DFT results

ordered In0.5Ga0.5P0.5As0.5 [R3m], +0.75% (0001) biaxial strain | LDA | strain along the (0001) plane normal -0.405 %
ordered HgI0.25Cl1.75 [Pm] | LDA | enthalpy of formation -0.68 eV/atom
ordered Hf0.5Zr0.5Sn0.5Ge0.5O4 [I-4] | PBEsol (remark: doubtful) | hole effective mass (harmonic mean over directions) 2.886 mₑ
AlCl3, isolated sheet, +1% in-plane biaxial strain | PBE0@PBE | electron affinity 1.47 eV
CuGa2Al3O8 [Cm], +2.25% shear strain between [001] and [010] | PBEsol | avg. NN distance rNN 1.828 angstrom | shortest bond length from Ga to its first coordination sphere 1.802 angstrom | largest Ga–ligand distance in the first coordination shell 1.890 angstrom
ordered Hf0.5Ti0.5SiO4 [P2] | MACE-MPA-0+D3(BJ) (machine-learned potential) | cell volume per atom 10.5 Å³ per atom
Na2O [Fm-3m], sheared by +1.5% between the [001] and [110] axes | LDA | calculated energy gap 2.16 eV
BiFeO3 [P4mm], +0.8% biaxial strain in the (001) plane | rev-vdW-DF2 | lattice parameter along the a axis 3.744 angstrom | unit-cell edge length c 4.700 angstrom | theoretical density 7.884 g/cc | avg. NN distance rNN 1.998 angstrom | shortest bond length from O to its first coordination sphere 1.851 angstrom | largest O–ligand distance in the first coordination shell 1.977 angstrom [observed: unstrained BiFeO3 (R3c): density = 8.38 g/cm³ (bulk)]
KAs4O6I [P6/mmm] | PBEsol | lattice parameter along the a axis 5.285 angstrom | unit-cell edge length c 9.144 angstrom | theoretical density 4.216 g/cc | avg. NN distance rNN 2.076 angstrom [observed: a = 5.281, c = 9.169 Å (X-ray diffraction)]
Eu3Fe2Rh6B6 [Fmmm] | PBE+U | enthalpy of formation -0.47 eV/atom
MgGeN2 [R3m] | BLYP | calculated energy gap 0.36 eV [observed: MgGeN2 (Pna21): band gap = 4.28 eV (film, optical transmittance)]
ordered Zr0.75Ti0.25Si [Pm], uniaxial strain ε = -2% along [010] | PBEsol | D(E) averaged from about 0.2 eV below to about 0.2 eV above EF 0.293 states/eV per atom | elastic strain energy 4.402 meV atom⁻¹ | σ_uniaxial (tensile > 0) -4.016 GPa
MgH4As2O8 [P-1] | PBE | enthalpy of formation -1.34 eV/atom
Ni3Zn2O5 [R-3m], spin-polarized, FM | PBE | largest on-site spin moment 1.607 μ_B
ordered Ta0.5Nb0.5N [Cm] | PBEsol | calculated min. direct gap 0.728 eV
NbFeBa2O6 [Amm2], +1.6% (001) biaxial strain | PBEsol | magnetic moment per atom 0.43 μB/atom